{"compound": "Rh2VAl", "space_group": "Fm-3m", "method": "r2SCAN+SOC", "calculated energy gap [eV]": 0.00}
{"compound": "Tl2ZnS2", "space_group": "Ibam, no. 72", "method": "DFT (r2SCAN)", "direction-averaged hole mass mh (harmonic mean) [m0]": 0.781}
{"compound": "Pd2SSe", "space_group": "P-4m2, no. 115", "method": "LDA (VWN)", "average DOS within approximately ±0.2 eV of the Fermi level [states/eV per atom]": 0.326, "Fermi-surface average of vF [10⁵ m/s]": 2.134}
{"compound": "TiWMo2Co12", "space_group": "P-6m2", "method": "DFT (r2SCAN)", "remark": "doubtful: a missing or small moment may come from starting with too little spin, or none", "average DOS within approximately ±0.4 eV of the Fermi level [states/eV per atom]": 0.852}
{"compound": "Ge4STe3", "space_group": "R3m, no. 160", "system": "ε_biax = +0.5% in the (0001) plane", "method": "TPSSh", "calculated minimum direct band gap [eV]": 0.648}
{"compound": "Hf2PdNi3Al2", "space_group": "P3m1, no. 156", "system": "-1% [11-20] uniaxial strain", "method": "DFT-PBEsol", "average DOS within approximately ±0.2 eV of the Fermi level [states/eV per atom]": 0.595, "strain energy Es [meV/atom]": 0.904, "uniaxial stress (tension positive) [GPa]": -1.838}
{"compound": "PtCo3", "space_group": "Imm2, no. 44", "method": "PET-OMat-S (machine-learned potential)", "formation energy per atom [eV atom⁻¹]": -0.04}
{"compound": "TaMoCo4Al2", "space_group": "P4/mmm, no. 123", "system": "ε_biax = -1.5% in the (001) plane", "method": "DFT-PBEsol", "average DOS within approximately ±0.2 eV of the Fermi level [states/eV per atom]": 0.730, "spin polarization near EF [%]": -18.62, "maximum local spin moment [μB]": 0.929, "strain energy Es [meV/atom]": 3.315, "average in-plane stress (tensile positive) [GPa]": -2.071}
{"compound": "Pt5NiSb", "space_group": "P4/mmm, no. 123", "method": "SOGGA11", "average DOS within approximately ±0.4 eV of the Fermi level [states/eV per atom]": 1.068, "maximum local spin moment [μB]": 0.722}
{"compound": "PtPd2NiGe4", "space_group": "Pm, no. 6", "system": "+3% [001] uniaxial strain", "method": "WC", "calculated energy gap [eV]": 0.00}
{"compound": "NaSnCl3", "space_group": "Cm, no. 8", "method": "DFT-PBEsol", "remark": "without LO-TO splitting", "maximum zone-center phonon frequency (no LO-TO splitting) [cm-1]": 200}
{"compound": "ZrHg2Sb", "space_group": "I-4m2", "method": "DFT (r2SCAN)", "average DOS within approximately ±0.2 eV of the Fermi level [states/eV per atom]": 0.501, "Fermi-surface average of vF [10⁵ m/s]": 4.602, "Voigt–Reuss–Hill shear modulus [GPa]": 26.73, "aggregate Young's modulus Y (VRH) [GPa]": 73.04, "c11 [GPa]": 120.2, "c12 [GPa]": 87.37}
{"compound": "CaFePdGe2", "space_group": "I-4m2, no. 119", "method": "PET-OMat-S (machine-learned potential)", "remark": "not the ground state", "Voigt–Reuss–Hill shear modulus [GPa]": 41.17, "aggregate Young's modulus Y (VRH) [GPa]": 103.1, "c11 [GPa]": 116.7, "c12 [GPa]": 23.81, "c13 [GPa]": 55.10, "c33 [GPa]": 136.9}
{"compound": "Ti3Ni2Cu", "space_group": "P-3m1, no. 164", "method": "BLYP", "average DOS within approximately ±0.2 eV of the Fermi level [states/eV per atom]": 1.365}
{"compound": "Ti3Fe4Sn", "space_group": "P4/mmm, no. 123", "system": "keeping the Ti3Fe4Ga lattice", "method": "DFT-PBEsol", "reflectance at 589 nm [%]": 58.65, "index of refraction n for 589 nm light": 4.668, "extinction coefficient at 589 nm": 3.610, "index of refraction n for 193 nm light": 1.221, "extinction coefficient at 193 nm": 2.578}
{"compound": "HfFeRhAl", "space_group": "F-43m", "method": "MACE-MPA-0 (machine-learned potential)", "bulk modulus B0 [GPa]": 179}
{"compound": "Ag8CuIn3", "space_group": "P3m1, no. 156", "method": "DFT-PBEsol", "remark": "without LO-TO splitting", "maximum zone-center phonon frequency (no LO-TO splitting) [cm-1]": 211}
{"compound": "Sc4N2Te3", "space_group": "Pnma, no. 62", "system": "-3% [100] uniaxial strain", "method": "PET-MAD-S 1.6 (machine-learned potential)", "volume [Å³/atom]": 22.4}
{"compound": "Li2HPS4", "space_group": "P1, no. 1", "system": "-3% [100] uniaxial strain, lateral dimensions fixed", "method": "TASK", "calculated minimum direct band gap [eV]": 3.758}
{"compound": "ZrCrP", "space_group": "Pnma, no. 62", "method": "DFT (LDA)", "remark": "doubtful: it includes the strain energy of another functional's geometry", "formation energy per atom [eV atom⁻¹]": -0.94}
{"compound": "Cs2InSb", "space_group": "P21/m, no. 11", "system": "+1% [010] uniaxial strain", "method": "DFT-PBEsol", "remark": "doubtful: the gap is so narrow that the bands may be inverted", "direction-averaged hole mass mh (harmonic mean) [m0]": 0.909}
{"compound": "C6H3I3", "space_group": "P212121, no. 19", "system": "pressure: 4.5 GPa", "experimental value": "C6H3I3 (P212121) at ambient pressure: volume 18.62 Å³/atom (161 K, diffraction)", "method": "r2SCAN+D3(BJ)", "volume [Å³/atom]": 15.0}
{"compound": "C3H9ClSi", "space_group": "P21/m, no. 11", "system": "pressure: 1 GPa", "method": "HSE06+D3", "maximum first-shell bond length around chlorine [Å]": 2.099, "ΔV/V [%]": -9.400}
{"compound": "ScMnGe", "space_group": "P-62m, no. 189", "method": "optPBE-vdW", "volume [Å³/atom]": 16.5}
{"compound": "PuPd2Si2", "space_group": "I4/mmm", "system": "+0.8% biaxial strain in the (110) plane", "method": "DFT-PBEsol", "average DOS within approximately ±0.4 eV of the Fermi level [states/eV per atom]": 1.661, "strain energy Es [meV/atom]": 1.201, "average in-plane stress (tensile positive) [GPa]": 1.325}
{"compound": "Ca2PtRhSi2", "space_group": "P21/m, no. 11", "system": "ε_biax = -0.75% in the (001) plane", "method": "DFT (r2SCAN)", "volume [Å³/atom]": 19.6}
{"compound": "Ta2MnSe4", "space_group": "C2/m, no. 12", "system": "++− spin pattern", "method": "optB86b-vdW", "average DOS within approximately ±0.4 eV of the Fermi level [states/eV per atom]": 0.403, "spin polarization near EF [%]": 0.65, "maximum local spin moment [μB]": 3.936, "energy relative to the solution from a ferromagnetic initial guess [meV per Mn atom]": -43.76}
{"compound": "Be6CdHgSe8", "space_group": "F-43m, no. 216", "method": "DFT-PBEsol", "total (electronic + ionic) dielectric constant": 9.8}
{"compound": "Cu7Co", "space_group": "I4/mmm, no. 139", "method": "BEEF-vdW", "average DOS within approximately ±0.4 eV of the Fermi level [states/eV per atom]": 0.603, "maximum local spin moment [μB]": 1.304}
{"compound": "SmS2", "space_group": "Pbcm", "method": "rVV10", "calculated energy gap [eV]": 0.00}
{"compound": "Ni3IrPt4", "space_group": "I4/mmm, no. 139", "method": "DFT (r2SCAN)", "magnetic moment [μB/atom]": 0.47}
{"compound": "Mg4ZrScFe2Rh8", "space_group": "I4/mmm, no. 139", "method": "DFT-PBEsol", "ρ_calc [g/cm³]": 8.264, "mean NN distance [Å]": 2.649, "a-axis lattice constant [Å]": 6.160, "lattice parameter c [Å]": 12.37, "average Sc-site bond length (8 nearest neighbors) [Å]": 2.717}